crystal  symmetry  case  method  remark  result  measured
cubic spinel cadmium dichromium tetraoxide  -  -  BLYP  in its own antiferromagnetic order  magnetic moment per atom 0.00 μ_B/atom  -
rock salt calcium monotelluride  Fm-3m  -  revPBE  -  C33 74.1 GPa; C44 18.1 GPa; C66 18.1 GPa  -
V4O7  P-1  -  HSE06  -  theoretical Eg 2.13 eV  band gap = 0.15 eV
GdRu2  P63/mmc  -  PBE+D3  -  spin moment of gadolinium 6.98 μB; spin moment of ruthenium 0.16 μB  -
tetragonal lead titanium oxide  P4mm  -  r2SCAN+D3  -  mean atomic volume 12.7 A^3/atom  volume = 12.67 Å³/atom (158 K, diffraction)
Bi12O20Ti  I23  using the r²SCAN-relaxed structure  CAM-B3LYP  -  theoretical Eg 6.35 eV  band gap = 3.1 eV (optical absorption edge)
CaWO4  I41/a  -  PBE+U  the highest polar mode's  Γ-point TO mode frequency 763 cm-1  -
CuGeLa3Se7  P63  -  PBEsol  -  formation enthalpy -1.41 eV/atom  -
tetragonal LaOCl  P4/nmm  -  HSEsol  -  mean atomic volume 18.9 A^3/atom  volume = 19.46 Å³/atom (diffraction)
tetragonal scheelite bismuth orthovanadate  -  -  PBE0  -  unit-cell parameter a 5.108 Å; unit-cell parameter c 11.635 Å  a = 5.147, c = 11.722 Å (tetragonal scheelite type)
cubic disodium molybdate  -  -  r2SCAN+rVV10  -  unit-cell parameter a 9.016 Å  a = 9.108 Å (298 K)
cotunnite-type SrH2  Pnma  -  r2SCAN  -  theoretical smallest valence-to-conduction band separation at the same k-point 4.35 eV  -
aragonite CaCO3  Pnma  -  PBEsol  -  unit-cell parameter a 5.663 Å; b 4.941 Å; unit-cell parameter c 7.925 Å  a = 7.158, b = 8.476, c = 4.129 Å (diffraction, on the paper's own axes)
ilmenite sodium bismuthate(V)  -  -  optB86b-vdW  -  theoretical Eg 1.17 eV  band gap = 2.6 eV
Rb2Cu2TiS4  P42/mcm  -  HSE06  -  theoretical smallest valence-to-conduction band separation at the same k-point 3.05 eV  -
lithium nickel phosphate  Pnma  -  AM05  -  unit-cell parameter a 9.977 Å; b 5.844 Å; unit-cell parameter c 4.678 Å  a = 10.02 Å (olivine, orthorhombic Pnma, Pnma setting, on the paper's own axes)
monoclinic copper germanium sulphide  -  -  PBEsol  -  unit-cell parameter a 6.385 Å; b 11.127 Å; unit-cell parameter c 6.420 Å; interaxial angle β 109.13 deg  a = 6.439, b = 11.307, c = 6.42 Å (polycrystal, powder XRD, on the paper's own axes)
orthorhombic dicalcium germanide  -  using the r²SCAN-relaxed structure  G0W0@PBE  -  theoretical Eg 0.85 eV  -
cubic rubidium hexabromotellurate(IV)  -  geometry from r2SCAN plus rVV10 nonlocal correlation  G0W0@r2SCAN, plus r2SCAN's shift by spin-orbit coupling  -  theoretical smallest valence-to-conduction band separation at the same k-point 3.54 eV  -
zinc blende gallium(III) nitride  F-43m  -  PBEsol  -  ω_max(Γ) with LO-TO splitting 712 cm-1; zone-center LO phonon frequency 712 cm-1  zone-centre LO phonon = 740 cm⁻¹ (cubic, Raman scattering)
CaZnOS  P63mc  -  optB86b-vdW  -  theoretical Eg 2.78 eV  optical gap = 4.5 eV (the peak of the host exciton's band, not its onset, at 10 K, by luminescence excitation spectroscopy, on a powder)
ferberite (FeWO4)  P2/c  -  LAK  -  formation enthalpy -2.16 eV/atom  formation enthalpy = -274.1 kcal/mol (ferberite)
yttrium monoaluminate perovskite  -  -  revPBE+D3  -  incompressibility 196 GPa  bulk modulus = 192 GPa (GdFeO3-type perovskite, isothermal, from high-pressure compression)
hexagonal cadmium(II) selenide  -  -  RPBE  -  C33 66.6 GPa; C44 12.6 GPa; C66 13.8 GPa  C33 = 84.51 GPa (wurtzite, single crystal, 298 K, adiabatic), C44 = 13.17 GPa (single crystal, 298 K), C66 = 14.3 GPa (hexagonal, 298 K, ultrasound)